Computed values

r2SCAN+rVV10 gives thallium hexafluorosilicate (Tl2SiF6) (Fm-3m) a computed least direct gap of 5.25 eV.
the Hubbard-I limit (on PBEsol, with multiplets scaled to measurement) gives ReSm3C (Pmmm) a height of the empty 4f level above the Fermi level of 1.04 eV and a valence of the lanthanide in the Hubbard-I limit of 3.
DFT-r2SCAN predicts that LuAcO2Cl2 (Pmc21) has a formation energy of -3.40 eV per atom.
DFT-r2SCAN gives Be9Ni (R-3m) a density of 2.88 g/cm³, an energy above competing phases of 40 meV/atom, a cohesive energy of 3.99 eV/atom and a states at Fermi level of 0.14 per eV per atom.
r2SCAN+U predicts that Fe3CoLi4O8 (R-3m) has a volume of 8.8 Å³ per atom.
DFT-r2SCAN predicts that Gd2ONF (P3m1) has a formation energy of -3.08 eV per atom.
DFT-r2SCAN gives In2AuNa (Cmcm) a volume of 23.1 Å³ per atom.
DFT-HSE06 gives BaSiH2 (P2_1/m) a computed least direct gap of 0.69 eV, a density of 3.83 g/cm³ and an energy above competing phases of 31 meV/atom.